Ga6PAs2Sb3 (space group Cm), neutral P-on-Sb antisite defect (site 1 of 3), 36 atoms per supercell by r²SCAN50 -> computed largest eigenvalue gap in the neighborhood of the Fermi level 3.159 eV, computed occupied-unoccupied gap 3.159 eV
ordered Ga0.4Al0.6N (space group I-4m2), neutral N vacancy defect (next to 4 Ga), 50 atoms per supercell by LC-ωPBE (remark: doubtful) -> computed largest eigenvalue gap in the neighborhood of the Fermi level 5.880 eV; vs expt.: Ga0.4Al0.6N (alloy, wurtzite, P63mc): band gap 4.72 eV (film, 295 K, optical transmission)
SrBiVO5 (space group P-1) by HSE -> computed largest eigenvalue gap in the neighborhood of the Fermi level 4.172 eV, computed occupied-unoccupied gap 4.172 eV
H4Pb2CuO4Cl2 (space group P4mm), substitutional Br impurity at the Cl site (1-fold site), 1-in-4 replacement by GW (G₀W₀@r²SCAN) -> computed largest eigenvalue gap in the neighborhood of the Fermi level 3.466 eV, computed occupied-unoccupied gap 3.466 eV
potassium niobium oxide (space group Amm2), substitutional Br impurity at the O site (6-fold site), 1-in-18 replacement by HSE -> computed largest eigenvalue gap in the neighborhood of the Fermi level 2.882 eV, computed occupied-unoccupied gap 0.000 eV
rubidium copper trichloride (space group I4/mmm) by r²SCAN+D3(BJ)-ATM (remark: doubtful: the cells may be in different spin or electronic states, so their differences needn't come from the stated change) -> computed largest eigenvalue gap in the neighborhood of the Fermi level 3.034 eV, computed occupied-unoccupied gap 0.000 eV
SrCa2As2 (space group P-3m1), substitutional Mg impurity at the Ca site, 1-in-12 replacement by r²SCAN+D3(BJ)-ATM -> computed largest eigenvalue gap in the neighborhood of the Fermi level 1.875 eV, computed occupied-unoccupied gap 1.875 eV
ordered CdSe0.625Te0.375 (space group P3m1) by HSE -> computed largest eigenvalue gap in the neighborhood of the Fermi level 0.938 eV, computed occupied-unoccupied gap 0.938 eV
Rb2Mg3GeP4 (space group C222), substitutional C impurity at the P site, 1-in-16 replacement by DD-RSH-CAM -> computed largest eigenvalue gap in the neighborhood of the Fermi level 1.826 eV, computed occupied-unoccupied gap 1.826 eV, net spin magnetisation per cell 1 μ_B, largest single-site spin moment (m_max) 0.353 μ_B
Li3HTeO4 (space group P2_1/m), neutral Te vacancy defect, 36 atoms per supercell by DD-r²SCANH -> computed largest eigenvalue gap in the neighborhood of the Fermi level 5.432 eV, computed occupied-unoccupied gap 5.432 eV, net spin magnetisation per cell 2 μ_B, largest single-site spin moment (m_max) 0.834 μ_B
RbLi2YCl6 (space group R-3) by HSE12s -> computed largest eigenvalue gap in the neighborhood of the Fermi level 6.868 eV, computed occupied-unoccupied gap 6.868 eV
NaBS2 (space group R-3c), Se substituting for S (2-fold site), 1 in 24 by r²SCAN0 -> computed largest eigenvalue gap in the neighborhood of the Fermi level 4.542 eV, computed occupied-unoccupied gap 4.542 eV
Hg3AsS4Cl (space group P6_3mc), substitutional Br impurity at the Cl site, 1-in-4 replacement by HSE -> computed largest eigenvalue gap in the neighborhood of the Fermi level 2.523 eV, computed occupied-unoccupied gap 2.523 eV; vs expt.: undoped Hg3AsS4Cl (P63mc): band gap 2.41 eV (optical absorption)
2H-CuAlO2 (space group P63/mmc), Pb substituting for Al, 25% Pb by AM05 -> computed largest eigenvalue gap in the neighborhood of the Fermi level 0.536 eV, computed occupied-unoccupied gap 0.000 eV
Ba2MnO3 (space group C2/c) by HISS (remark: not the ground state) -> computed largest eigenvalue gap in the neighborhood of the Fermi level 3.427 eV, computed occupied-unoccupied gap 3.427 eV, largest single-site spin moment (m_max) 4.178 μ_B
Li2ZnGeS4 (space group Pc), substitutional In impurity at the Ge site, 1-in-4 replacement by HSE -> computed largest eigenvalue gap in the neighborhood of the Fermi level 3.660 eV, computed occupied-unoccupied gap 0.000 eV; vs expt.: undoped Li2ZnGeS4 (β, monoclinic, Pc): band gap 3.49 eV
beta-magnesium molybdate (space group C2/m), substitutional Te impurity at the Mo site (site 1 of 2), 1-in-4 replacement by r²SCAN -> computed largest eigenvalue gap in the neighborhood of the Fermi level 3.647 eV, computed occupied-unoccupied gap 3.647 eV; vs expt.: MgMoO4 (C2/m): optical gap 4.97 eV (the energy at which the edge's Urbach tails converge, from 100 to 500 K, by optical absorption, on a single crystal)
Hf3GeO8 (space group I-42m), Lu substituting for Hf (8-fold site), 1 in 12 by HSE12s -> computed largest eigenvalue gap in the neighborhood of the Fermi level 6.336 eV, computed occupied-unoccupied gap 0.000 eV, net spin magnetisation per cell 1 μ_B, largest single-site spin moment (m_max) 0.149 μ_B
KAsS3 (space group P2_1), neutral S-on-As antisite defect, 30 atoms per supercell by r²SCANh (remark: doubtful) -> computed largest eigenvalue gap in the neighborhood of the Fermi level 1.238 eV
HfTi2SiO8 (space group P2), neutral Ti vacancy (site 1 of 2), 24-atom cell by HSE (remark: doubtful) -> computed largest eigenvalue gap in the neighborhood of the Fermi level 1.392 eV
RbLiZnO2 (space group I-4m2), substitutional Na impurity at the Li site, 1-in-5 replacement by r²SCAN -> computed largest eigenvalue gap in the neighborhood of the Fermi level 2.691 eV, computed occupied-unoccupied gap 2.691 eV
Cd2HgO3 (space group Cm), neutral Cd interstitial, 30-atom cell by PBEsol0 -> computed largest eigenvalue gap in the neighborhood of the Fermi level 1.870 eV, computed occupied-unoccupied gap 1.870 eV
zinc(II) oxide, substitutional Te impurity at the Zn site, 1-in-18 replacement by evGW0@r²SCAN (remark: doubtful) -> computed largest eigenvalue gap in the neighborhood of the Fermi level 1.512 eV; vs expt.: undoped ZnO (hexagonal, P63mc): band gap 3.35 eV
YTaN2O (space group Pmc2_1), neutral Y vacancy defect, 40 atoms per supercell by r²SCAN+rVV10 -> computed largest eigenvalue gap in the neighborhood of the Fermi level 1.847 eV, computed occupied-unoccupied gap 0.656 eV; vs expt.: undoped YTaN2O (alloy, Pnma): band gap 2.1 eV (diffuse reflectance)